DFT results

Ni$_2$NbHf (space group P-1) by r2SCAN -> volume 15.0 Å³ per atom
Fe2SBr2 (space group Ibam) by r2SCAN+rVV10 -> volume 24.5 Å³ per atom
TiLuO$_3$ (space group Cc) by r2SCAN+U -> volume 12.2 Å³ per atom
Ni$_2$NbAs$_3$ (space group P-3m1) by r2SCAN+rVV10 -> volume 15.1 Å³ per atom
ZnBaSbTe$_4$ (space group Pm) by r2SCAN -> volume 34.2 Å³ per atom
Ir$_3$VU$_2$ (space group P6$_3$/mmc) by r2SCAN -> volume 17.5 Å³ per atom
Co$_2$TaAs$_3$ (space group P-6m2) by r2SCAN+rVV10 -> volume 15.2 Å³ per atom
ZnHfN (space group P3m1) by r2SCAN -> volume 13.3 Å³ per atom
NiBa$_3$Te$_4$ (space group P4/nmm) by r2SCAN -> volume 37.1 Å³ per atom
MnNbP (space group Pnma) by PBEsol -> volume 12.8 Å³ per atom
Mn$_2$TaB$_4$ (space group Immm) by r2SCAN -> volume 8.8 Å³ per atom
CsMgH3 (space group R-3m) by r2SCAN -> volume 16.6 Å³ per atom
LaNi3Sb2O12 (space group P-3) by r2SCAN -> volume 11.4 Å³ per atom
PdGeSb$_2$S$_6$ (space group P-1) by r2SCAN+rVV10 -> volume 25.4 Å³ per atom
MoN2 (space group P63/mmc) by r2SCAN+rVV10 -> volume 9.4 Å³ per atom
Mn$_3$NiMg$_4$O$_8$ (space group C222) by r2SCAN+U -> volume 9.9 Å³ per atom
HfGeS (space group P4/nmm) by r2SCAN -> volume 17.4 Å³ per atom [observed: volume 17.25 Å³/atom (diffraction)]
SrN (space group C2/m) by r2SCAN -> volume 21.4 Å³ per atom
Al$_3$CdSb$_5$ (space group Pna2$_1$) by r2SCAN+rVV10 -> volume 31.2 Å³ per atom
Mn$_2$Na$_2$GeTe$_5$ (space group Pnma) by r2SCAN -> volume 34.6 Å³ per atom
PtTaTe$_3$ (space group P2$_1$/m) by r2SCAN+rVV10 -> volume 24.2 Å³ per atom
CdCoFe2V2O10 (space group Pmn21) by r2SCAN -> volume 13.1 Å³ per atom
YAl3S6 (space group C2/c) by r2SCAN -> volume 20.4 Å³ per atom
Ba$_2$Sr$_3$B$_3$O$_9$Br (space group C222$_1$) by r2SCAN -> volume 15.9 Å³ per atom
Ni3OsO6 (space group R3) by r2SCAN+U -> volume 10.1 Å³ per atom
Ga$_5$Cu$_2$O$_2$N (space group Cc) by r2SCAN -> volume 13.7 Å³ per atom
Al3Si (space group Cmmm) by r2SCAN -> volume 17.7 Å³ per atom
ScAg$_2$SbO$_5$ (space group P3) by r2SCAN+rVV10 -> volume 13.2 Å³ per atom
CdI2-type NiO$_2$ by r2SCAN+U -> volume 10.3 Å³ per atom
IrGa$_2$O$_6$ (space group P321) by r2SCAN -> volume 10.2 Å³ per atom
Ti$_2$O$_5$B (space group Cmcm) by r2SCAN -> volume 10.3 Å³ per atom
Ta$_2$O$_2$N (space group C222$_1$) by r2SCAN -> volume 11.6 Å³ per atom